Computed values

According to PBEsol, YPdZnGe₂ [I4̄m2, tetragonal] has an atomic volume of 18 A^3/atom.

According to LDA, HfSn₂S₆ [R3̄, rhombohedral] has an average electron effective mass of 0.46 m_0.

According to PET-MAD-S 1.6 (machine-learned potential), Au₂AgZn [P4/mmm, tetragonal] has a bulk modulus B_0 of 106 GPa.

At the HSE06 level, Rb₂PtSe₂ [Immm, orthorhombic] (+3.6% biaxial strain in the (100) plane, other dimensions held) shows a frequency of the lowest Γ-point optical mode (negative values denote imaginary frequencies) of 40.64 1/cm.

At the PBEsol level, Zn₂Si₂Sb₃As [C2, monoclinic] shows an energy relative to the composition-weighted average of ZnSiAs₂ and ZnSiSb₂ in their I4̄2d forms of 13.20 meV per atom.

At the N12 level, LaPdIrGe₂ [I4̄m2, tetragonal] shows a N(E) within ~0.2 eV of E_F of 0.809 states/eV per atom.

According to PBEsol, ordered Al₀.₇₅Ga₀.₂₅O [P1, triclinic] (+1.2% uniaxial strain along [001]) has an atomic volume of 15 A^3/atom.

At the PBEsol level, RbZn₂BO₃Cl₂ [R32, rhombohedral] shows a harmonic mean of the directional hole effective masses of 1.965 m_0, a VRH shear modulus G of 14.21 GPa, a Young's modulus (Voigt–Reuss–Hill average) of 37.30 GPa, an elastic stiffness constant C11 of 92.95 GPa and an elastic stiffness constant C12 of 38.10 GPa.

According to r²SCAN, SrCaSb [I4/mmm] has a computed band gap of 0.4 eV.

According to LAK, Ag2ZnSnS4 [I-42m] (remark: doubtful: it includes the strain energy of another functional's geometry) has a formation energy from the elements of -0.6 eV/atom.

According to r²SCAN, Co4Ni4AsP3 [I4mm] (at 10 GPa) has a relative change in volume ΔV/V_0 of -4.314 %.

At the PET-OMat-S (machine-learned potential) level, AlInGa₄P₂Sb₄ [Cm, monoclinic] shows a longitudinal wave speed c_L in a polycrystal of 4.207 km s⁻¹, an isotropic aggregate V_S of 2.383 km s⁻¹ and a Debye characteristic temperature from elastic data of 259.8 K.

According to PET-OMAD-S (machine-learned potential), CdSn3Se4 [Pm-3m] has an isotropic aggregate V_S of 1.854 km s⁻¹ and a Debye characteristic temperature from elastic data of 210.3 K.

At the PET-MAD-S 1.6 (machine-learned potential) level, InAl₅AsSb₅ [P3m1, trigonal] (-1.5% biaxial strain in the (11-20) plane) (remark: without LO-TO splitting) shows an ω_max(Γ) of 362 1/cm.

At the LDA level, B1 GaP shows an atomic volume of 16 A^3/atom. Measurements on GaP (F-43m) find a volume of 20.24 Å³/atom (diffraction).

According to PBEsol, Pt₂CuZn [Pmm2, orthorhombic] (remark: without LO-TO splitting) has an ω_max(Γ) of 218 1/cm.

According to PBEsol, Mg₂SiO₄ [Cmc2₁, orthorhombic] (at 5 GPa) has a low-frequency dielectric constant of 14. Measurements on Mg2SiO4 (forsterite, Pnma) at ambient pressure find a static permittivity of 6.22 (298 K).

According to PBEsol, ordered MgP₀.₅As₁.₅ [Cmc2₁, orthorhombic] has an atomic volume of 24 A^3/atom.

According to r2SCAN+SOC, Mg₆In₂N [Fm3̄m, cubic] has an atomic volume of 19 A^3/atom.

At the PBEsol level, ZnLaAg₂ [R3̄m, rhombohedral] (on the lattice of MgLaAg2) shows a N(E) within ~0.2 eV of E_F of 0.768 states/eV per atom and an average v_F of 4.774 10⁵ m/s.

At the PBEsol level, LaAgPt2Al2 [Cccm] shows a bulk modulus B_0 of 134 GPa.

According to rVV10, Br [R-3m] has a frequency of the lowest Γ-point optical mode (negative values denote imaginary frequencies) of -42.03 1/cm.

At the PET-MAD-S 1.6 (machine-learned potential) level, ordered Sn₀.₁Si₀.₄Ge₀.₅ [Imm2, orthorhombic] shows a VRH shear modulus G of 42.91 GPa, a Young's modulus (Voigt–Reuss–Hill average) of 107.4 GPa, a polycrystalline Poisson's ratio ν (Hill average) of 0.252, a Vickers hardness (empirical model) of 6.479 GPa, a longitudinal wave speed c_L in a polycrystal of 5.452 km s⁻¹ and an isotropic aggregate V_S of 3.140 km s⁻¹.

According to PBEsol, MgCd₂PbSSe₃ [Pm, monoclinic] (remark: doubtful) has a harmonic mean of the directional hole effective masses of 0.508 m_0.